DFT results

Q: What does PBE give for rock-salt LaSe in Fm-3m?
A: The mean atomic volume is 28.4 Å³/atom.
Measurements on it find a volume of 27.82 Å³/atom (diffraction).

Task: estimate the SCAN result for LiF in Fm-3m.
Answer: cell length a 3.986 Å
As measured, LiF (Fm-3m) has a = 4.017 Å (cubic, 298 K).

Task: estimate the r2SCAN with independent particles and HSE06's gap, at long wavelengths result for cubic perovskite KZnF₃ (single point on the r2SCAN geometry).
Answer: index of refraction 1.48 and birefringence 0.000
As measured, it has a refractive index of 1.53 (at 589 nm).

Task: estimate the r2SCAN0 result for BaTi₅O₁₁ in P2₁/c, #14 (remark: of the electrons alone, at long wavelengths).
Answer: index of refraction 2.15 and birefringence 0.0652

Q: What does PET-OMat, Reuss's bound at 300 K, on a structure that the potential relaxed and DFT didn't give for cubic BAs in F-43m, #216?
A: The bulk elastic modulus is 124 GPa.
Measurements on it find a bulk modulus of 148 GPa (cubic).

Q: What does r2SCAN+rVV10, harmonic give for zinc-blende InP in F-43m?
A: The maximum phonon frequency at Γ with the non-analytical term correction is 342 cm-1 and the TO phonon frequency at Γ is 300 cm-1.
In experiments on InP (F-43m), the zone-centre LO phonon is 345 cm⁻¹ (bulk reference value) and the zone-centre TO phonon is 307 cm⁻¹ (zincblende, 298 K).

Task: estimate the HSE06+D3 result for B2 YRh.
Answer: cell length a 3.351 Å
Experiment gives it a = 3.41 Å (CsCl type, 298 K).

Task: estimate the r2SCAN result for Na₇Co₂O₆ in C2/c, #15.
Answer: cell length a 14.533 Å, cell length b 5.694 Å, lattice parameter c 10.480 Å and ∠(a, c) 105.42 degrees